First-principles data

Measurements on unstrained InKS2 (C2/c) find a volume of 27.91 Å³/atom (diffraction). Within MACE-MPA-0 (machine-learned potential), rhombohedral InKS2 in No. 166 (+1.5% (0001) biaxial strain) is found to have a cell volume per atom of 25.1 A^3/atom.

Within PBE+D3(BJ), Al4S3Se3 in P2/m is found to have a cell volume per atom of 19.7 A^3/atom.

cubic NbZrSrBaO6 in No. 216 was studied in LAK, where its cell volume per atom equals 14.5 A^3/atom.

Within PBEsol+D3(BJ), hexagonal SnTe2 in No. 186 is found to have a cell volume per atom of 28.7 A^3/atom.

Within PBEsol, orthorhombic BiGa4As2Sb in No. 25 is found to have a cell volume per atom of 26.2 A^3/atom.

Within LDA, SnSi3C4 in P-43m (+0.5% uniaxial strain along [111]) is found to have a cell volume per atom of 11.3 A^3/atom.

rhombohedral TlLuPI in No. 160 (-3.6% (0001) biaxial strain) was studied in PBE+D3(BJ), where its cell volume per atom equals 28.6 A^3/atom.

orthorhombic Co2CuGe2 in No. 51 (-1.6% (100) biaxial strain) was studied in MACE-MPA-0 (machine-learned potential), where its cell volume per atom equals 12.6 A^3/atom.

Within PET-OMAD-S+D3(BJ) (machine-learned potential), cubic Zr2SrBaO6 in No. 225 (-1.6% (001) biaxial strain) is found to have a cell volume per atom of 13.8 A^3/atom.

orthorhombic Ni2CoW in No. 47 was studied in SevenNet-0 (machine-learned potential) (remark: not the ground state), where its cell volume per atom equals 12.1 A^3/atom.

Experimentally, Pb (Fm-3m) has a volume of 30.33 Å³/atom (diffraction). Within PW91, diamond cubic Pb is found to have a cell volume per atom of 43.2 A^3/atom.

CuAu-ordered AlGaAs2 (-1.5% (001) biaxial strain) was studied in PET-OMAD-S (machine-learned potential), where its cell volume per atom equals 22.5 A^3/atom.

cubic SnAgNi2 in No. 225 (uniaxial strain ∥ [111]: +3%) was studied in PET-MAD-S 1.6 (machine-learned potential), where its cell volume per atom equals 14.7 A^3/atom.

Experiment gives AgRbO (I4/mmm) a volume of 23.74 Å³/atom (diffraction). Within r2SCAN, tetragonal AgRbO in No. 139 is found to have a cell volume per atom of 24.4 A^3/atom.

hexagonal CaCsBr3 in No. 194 was studied in PET-OMAD-S (machine-learned potential), where its cell volume per atom equals 36.2 A^3/atom.

Within PBE+U, K2VF7 in Pmmn is found to have a cell volume per atom of 16.5 A^3/atom.